Crystal & Symmetry & Method & Remark & Highest optical phonon frequency at Γ [cm⁻¹] & measured \\
\hline
Cs2Ge3Hf3O16RbSb & No. 8 & r²SCANh & without LO-TO splitting & 884 & - \\
GePb3Te4 & No. 217 & r²SCAN+rVV10 & without LO-TO splitting & 150 & - \\
Bi4La2O9 & No. 5 & r²SCANh & without LO-TO splitting & 610 & - \\
BaInKMoO6 & No. 216 & r2SCAN meta-GGA & without LO-TO splitting & 831 & - \\
Mg2Ti3O8 & P-1 & PBE0 & without LO-TO splitting & 815 & - \\
PbTiO3 & R-3 & r²SCANh & without LO-TO splitting & 712 & PbTiO3 (tetragonal perovskite, P4mm): highest zone-centre phonon 626.8 cm⁻¹ (ceramic, 300 K, unpolarised Raman) \\
As2Rb2Zr & No. 72 & r²SCAN+rVV10 & without LO-TO splitting & 295 & - \\
LiInTe2 & Pna21 & r²SCAN+rVV10 & without LO-TO splitting & 330 & - \\
TlLaO2 & R-3m & r²SCANh & without LO-TO splitting & 422 & - \\
ordered Hf0.75Ti0.25O2 & No. 121 & r2SCAN meta-GGA & without LO-TO splitting & 755 & - \\
O6SnTa2 & No. 15 & r2SCAN meta-GGA & without LO-TO splitting & 918 & - \\
Al4H3LiO8 & No. 6 & r2SCAN meta-GGA & without LO-TO splitting & 3376 & - \\